{"compound": "triclinic AgAuGa2Te8", "space_group": "P-1", "method": "hybrid DFT (HSE06)", "remark": "doubtful: it relaxed to a cell whose proportions differ from the given one's by over 8%", "calculated band-gap energy [eV]": 0.34}
{"compound": "TaNiSi", "space_group": "Pnma", "method": "DFT (r2SCAN)", "crystallographic density Dx [g/cc]": 11.17, "mean nearest-neighbour distance [angstrom]": 2.394, "a-axis lattice constant [angstrom]": 6.185, "cell parameter along the b axis [angstrom]": 3.669, "lattice parameter c [angstrom]": 7.014, "⟨d⟩ from the Ni site to its 12 NNs [angstrom]": 2.652}
{"compound": "orthorhombic U3O8 (uranium(V,VI) oxide)", "space_group": "Cmmm", "system": "started as C222", "method": "hybrid DFT (HSE06)", "largest atomic spin magnetic moment [Bohr magnetons]": 0.837}
{"compound": "orthorhombic Mg4Pd3Cu", "space_group": "Cmmm", "method": "PET-MAD-S 1.6 (machine-learned potential)", "bulk modulus K [GPa]": 85}
{"compound": "L12 PuAl3", "system": "+4.5% biaxial strain in the (001) plane, other dimensions held", "method": "hybrid DFT (HSE06)", "calculated band-gap energy [eV]": 0.00}
{"compound": "orthorhombic BaNiO2", "space_group": "Cmcm", "system": "+1.6% biaxial strain in the (100) plane", "method": "rigid-ion Morse (force field)", "remark": "doubtful: it relaxed to a cell whose proportions differ from the given one's by over 8%", "average volume per atom [Å3/atom]": 17.7, "measured": "unstrained BaNiO2 (Cmcm): volume = 15.58 Å³/atom (diffraction)"}
{"compound": "cubic IrBiS", "space_group": "P213", "system": "-3.6% uniaxial strain along [001]", "method": "r²SCAN+D3(BJ)+SOC", "remark": "doubtful", "hole eff. mass (directional harmonic avg.) [mₑ]": 0.381}
{"compound": "trigonal Ce2AgAuSi2", "space_group": "P3m1", "method": "DFT (r2SCAN)", "net spin moment [μ_B/atom]": 0.35}